DFT results

[PBE] AlYN2 [I41/amd]: formation energy per atom = -1.20 eV atom⁻¹
[PBEsol] CuCo [R-3m]: lattice parameter a = 2.458 Å, unit-cell edge length c = 12.44 Å, theoretical density = 9.374 g/cm3, average distance from each atom to its closest neighbor = 2.458 Å
[PBE+D3(BJ)] antimony(III) telluride [R-3m], at 4 GPa: volume per atom = 29.2 Å³/atom [measured: Sb2Te3 (R-3m) at ambient pressure: volume = 31.24 Å³/atom (diffraction)]
[PBE+D3] ordered Ge1.5Si1.5N4 [Pm], -2% biaxial strain in the (010) plane: electron band mass = 0.49 m_e
[MACE-MPA-0+D3(BJ) (machine-learned potential)] ReCsSe4 [I41/amd]: lowest optical phonon frequency at Γ (imaginary shown as negative) = -27.10 cm^-1
[PBEsol] AuPt [R-3m], +0.8% biaxial strain in the (0001) plane: volume per atom = 16.2 Å³/atom
[PBE] PtPd2Ni3Si3 [Pm], +1% biaxial strain in the (001) plane: lattice parameter a = 6.349 Å, b = 3.433 Å, unit-cell edge length c = 6.267 Å, theoretical density = 9.289 g/cm3, average distance from each atom to its closest neighbor = 2.359 Å, shortest Pd–neighbor distance in the first coordination shell = 2.310 Å
[HSE06] SnSiO4 [Pmn21], Pm order with 33% unlike pairs (remark: doubtful: it includes the strain energy of another functional's geometry): total energy with respect to the Pmn21-ordered phase = -0.014 meV per atom